## Zr6FeNi [Fmmm]
PBEsol results
V/N: 18.8 Å^3/atom

## HgTl2SnI4 [C2/m]
MACE-MPA-0 (machine-learned potential) results
V/N: 42.7 Å^3/atom

## YScIn2N4 [I-4m2]
PET-OMAD-S (machine-learned potential) results
V/N: 12.7 Å^3/atom

## AlGaGeO5 [Cmc2_1]
MACE-MPA-0+D3(BJ) (machine-learned potential) results
V/N: 10.4 Å^3/atom

## SrCuO2 [Cmmm]
HSE12s+SOC results
V/N: 13.0 Å^3/atom

## Sc3Zr [P-6m2]
r²SCAN results
V/N: 24.5 Å^3/atom

## Sc2Sb2SeS5 [Pm]
rVV10 results
V/N: 24.4 Å^3/atom

## La2YMn4Sn4 [Immm]
r²SCAN results
remark: not the ground state
V/N: 24.2 Å^3/atom

## Cs5AgO2Te [P4/mmm]
SevenNet-l3i5+D3(BJ) (machine-learned potential) results
V/N: 39.0 Å^3/atom

## Mg2AgAlS4 [I-42m]
PBEsol results
V/N: 21.6 Å^3/atom

## zinc germanium arsenide [Ama2]
SevenNet-l3i5 (machine-learned potential) results
V/N: 23.7 Å^3/atom
observed: ZnGeAs2 (I-42d): volume = 22.40 Å³/atom (diffraction)

## Sr3SeTeS [C2/m]
PBEsol results
remark: doubtful: it relaxed to a cell whose proportions differ from the given one's by over 8%
V/N: 30.8 Å^3/atom